First-principles data

| Formula | Symmetry | Theory | Shear modulus of elasticity [GPa] | Young's modulus E [GPa] | expt. |
|---|---|---|---|---|---|
| Sr2NiTiO5 | P4/mmm, No. 123 | r²SCAN+rVV10 | 90 | 230 | - |
| zinc-blende ZnPo | - | DFT-r2SCAN | 20 | 51 | - |
| Fe8Co7Ni | R3m, No. 160 | DFT-r2SCAN | 114 | 287 | - |
| MnGaN2 | Pna21, No. 33 | DFT-r2SCAN | 56 | 150 | - |
| Cd4SbPBr2 | Pc, No. 7 | r²SCAN+rVV10 | 7 | 19 | - |
| Bi2HfO4S | P21/c, No. 14 | r²SCAN+rVV10 | 38 | 104 | - |
| ZnCoSe2 | P-4m2, No. 115 | DFT-r2SCAN | 29 | 75 | - |
| LiMgPtSn | F-43m, No. 216 | DFT-r2SCAN | 44.8 | 117 | - |
| K2CuVSe2S2 | Fdd2, No. 43 | DFT-r2SCAN | 11 | 29 | - |
| V3O7 | I4/mmm, No. 139 | DFT-r2SCAN | 69 | 182 | - |
| BaCeAs2 | Fd-3m, No. 227 | r²SCAN+rVV10 | 32 | 82 | - |
| Ra3Bi4O12 | P4/mmm | DFT-PBEsol | 52 | 133 | - |
| Mg4RhPd | P4/mmm | DFT-r2SCAN | 42 | 104 | - |
| SnAsTe3 | P21/m, No. 11 | DFT-r2SCAN | 10 | 26 | - |
| HgSe | Pnma, No. 62 | r²SCAN+rVV10 | 10 | 26 | HgSe (F-43m): shear modulus = 14.8 GPa (isotropic average of measured elastic constants) |
| Li2Lu2CO2 | R-3m | DFT-r2SCAN | 98 | 233 | - |
| VW2Se2S2 | P-1, No. 2 | r²SCAN+rVV10 | 70 | 170 | - |
| Cs2In2TeS3 | C2/c | r²SCAN+rVV10 | 8 | 20 | - |
| Y3Pd7Au2 | Cmmm, No. 65 | DFT-r2SCAN | 62 | 162 | - |
| LiGa2Al4SnAs7 | R3m, No. 160 | DFT-r2SCAN | 32 | 81 | - |
| NiAu3O6 | C2/c, No. 15 | r²SCAN+U | 22 | 59 | - |
| monazite-type CaSO4 | - | r²SCAN+rVV10 | 32 | 85 | CaSO4 (anhydrite, Cmcm): shear modulus = 29.3 GPa (single crystal, 298 K, isotropic average), Young's modulus = 79 GPa |
| Li2BeBCN | P-6m2, No. 187 | DFT-r2SCAN | 119 | 278 | - |
| Ca9Pd | P-3m1, No. 164 | DFT-r2SCAN | 9 | 24 | - |